DFT results

We ran r2SCAN+U+rVV10 on gamma-FeO(OH) (Cmc21) and found that its net magnetic moment per magnetic atom with unconstrained spin directions is 0.00 μ_B.

When Fe₅O₈ (P4₃2₁2, no. 96) (double counting: following, bands: pbesol, kelvin: 600) is calculated with PBEsol+DMFT at 600 K, the magnetic-ion share of the DOS at whichever edge of that gap has the smaller share is 13 %.

When Sr2Lu2O5 (Pbam) is calculated with r2SCAN meta-GGA, the mass density is 7.41 g/cc, the energy above the convex hull of competing phases is 87 meV/atom and the cohesion energy is 6.34 eV/atom.

When FePdAl₂ (Pm3̄m, no. 221) is calculated with r2SCAN meta-GGA, the shear modulus is 88 GPa and the elastic modulus is 211 GPa.

We ran r2SCAN meta-GGA on SrPtSe₂ (C2/m, no. 12) and found that its total magnetic moment per atom is 0.0 μB per atom.

We ran r2SCAN+rVV10 on CoMn₂S₃ (Cm, no. 8) and found that its calculated minimum vertical gap between the valence and conduction bands is 1.16 eV.

When InTe₂ (P1, no. 1) is calculated with r2SCAN+rVV10, the calculated Eg is 0.4 eV.

When CuNiCoSnS₄ (Cm, no. 8) is calculated with r2SCAN+rVV10, the volume per atom is 17 Å³/atom.

When Ta₂₄Os₅Au₃ (P4/mmm, no. 123) is calculated with r2SCAN meta-GGA, the mass density is 17.93 g/cc, the energy above the convex hull of competing phases is 158 meV/atom, the cohesion energy is 7.69 eV/atom and the DOS at EF is 0.71 per eV per atom.

When the (201) CsEu₂F₇ surface (C2/m, no. 12) is calculated with r2SCAN+rVV10 (remark: perhaps lowered by a distortion), the specific surface energy is 0.5 J m-2.

When Ni₂CrO₅ (I4₁/amd, no. 141) is calculated with r2SCAN+U, the ΔEf is -1.4 eV/atom.

When VWSn₂ (C2/m, no. 12) is calculated with r2SCAN meta-GGA, the largest atomic magnetic moment is 2.14 μ_B, the saturation magnetization is 0.00 T, the absolute value of the spin polarization at EF is 1 % and the energy of the lowest non-ferromagnetic order relative to the ferromagnetic state is -73 meV per magnetic atom.

When Rh40Be19Si21 (I4/m) is calculated with r2SCAN meta-GGA, the average energy of the filled Rh d states is -4.11 eV.

When Sr₈ScAl₃Ru₄O₂₄ (Pm3̄m, no. 221) is calculated with r2SCAN+U, the noncollinear (NCL) energy gain ΔE vs. the lowest collinear (CL) state is 2.6 meV per magnetic atom, the stabilisation energy of non-collinear magnetic order at fixed crystal structure is 2.6 meV per magnetic atom, the energy lowering from the most stable planar or collinear to a non-coplanar spin structure is 0.8 meV per magnetic atom, the energy gain of the lowest magnetic state found (collinear or noncollinear) over the trial's own order is 4.4 meV per magnetic atom, the angle between the closest noncollinear magnetic moments is 112 deg and the net magnetic moment per magnetic atom with unconstrained spin directions is 0.11 μ_B.

When the (100) Mn₂₂RuB₆ surface (Cm, no. 8) is calculated with r2SCAN meta-GGA, the specific surface energy is 2.1 J m-2.

We ran r2SCAN+rVV10 on rock-salt thorium monoantimonide and found that its ΔEf is -1.1 eV/atom.

We ran HSE06 hybrid DFT on K3CuSb2 (P21) and found that its calculated minimum vertical gap between the valence and conduction bands is 1.26 eV and its calculated band-gap energy (incl. SOC) is 1.22 eV.

We ran r2SCAN meta-GGA on Li₄HfF₈ (Pnma, no. 62) and found that its shear modulus is 41 GPa and its elastic modulus is 103 GPa.

In the lab, Sr2CrOsO6 (R-3) shows an ordered moment of 2.03 μB (for Cr, give or take 0.3, at 2 K, by neutron diffraction, on a powder) and a saturation moment per atom of 0.022 μB (polycrystal, 4.5 K, vibrating-sample magnetometry up to 35 T). When Sr₂CrOsO₆ (R3̄, no. 148) is calculated with r2SCAN+U, the largest atomic magnetic moment is 2.28 μ_B, the saturation magnetization is 0.00 T and the energy of the lowest non-ferromagnetic order relative to the ferromagnetic state is -230 meV per magnetic atom.

When the (001) lithium tetraiodoindate surface (P2₁/c, no. 14) is calculated with r2SCAN+rVV10, the specific surface energy is 0.1 J m-2.

We ran r2SCAN meta-GGA on Mn₃Pd₄In (Pmma, no. 51) and found that its current spin polarization along the optimal direction is 1 %, its maximum altermagnetic spin splitting is 0.44 eV, its avg. altermagnetic splitting ΔE_avg is 0.092 eV and its energy of the lowest non-altermagnetic order relative to the lowest altermagnetic order is -0.9 meV per magnetic atom.

When yttrium orthoaluminate (Imma, no. 74) is calculated with HSE06 hybrid DFT, the calculated minimum vertical gap between the valence and conduction bands is 6.02 eV.

We ran r2SCAN meta-GGA on Mn₃RuSi (R3m, no. 160) and found that its calculated Eg is 0.0 eV.

We ran r2SCAN meta-GGA on Ta₃V (Immm, no. 71) and found that its mass density is 14.38 g/cc, its energy above the convex hull of competing phases is 79 meV/atom, its cohesion energy is 7.11 eV/atom and its DOS at EF is 1.20 per eV per atom.

We ran r2SCAN+rVV10 on LaSbTe₃ (P2₁, no. 4) and found that its mass density is 6.55 g/cc, its energy above the convex hull of competing phases is 37 meV/atom, its cohesion energy is 3.90 eV/atom and its DOS at EF is 0.16 per eV per atom.

We ran r2SCAN meta-GGA on Ta₃Te (C2/m, no. 12) and found that its mass density is 12.41 g/cc, its energy above the convex hull of competing phases is 65 meV/atom, its cohesion energy is 6.68 eV/atom and its DOS at EF is 0.86 per eV per atom.

We ran r2SCAN meta-GGA on SrNbWTe₅ (P2₁/m, no. 11) and found that its mass density is 6.76 g/cc, its energy above the convex hull of competing phases is 86 meV/atom, its cohesion energy is 4.12 eV/atom and its DOS at EF is 0.12 per eV per atom.

We ran r2SCAN meta-GGA on the (210) beta-W-type Nb₃In surface and found that its specific surface energy is 1.9 J m-2.

We ran r2SCAN meta-GGA on ZrTi₃CrMn₃Fe₄ (Pm, no. 6) and found that its volume per atom is 14 Å³/atom.

When Ni₂Mo₃N₆ (P6₃/mcm, no. 193) (double counting: fixed, bands: r2scan, kelvin: 600) is calculated with r2SCAN+DMFT at 600 K with a fixed double counting, paramagnetic, the Eg (DMFT, paramagnetic) is 0.0 eV, the DMFT long-time local moment along one axis in the paramagnetic state, maximum over sites is 0.33 μ_B and the largest equal-time local moment along one axis in DMFT is 1.67 μ_B.

When Sc2Ta2N (P-1) is calculated with r2SCAN meta-GGA (remark: the magnetic order is undecided), the total magnetic moment per atom is 0.0 μB per atom.

When MnGe (P213) is calculated with GGA-PBEsol, the shear modulus is 81 GPa and the elastic modulus is 205 GPa.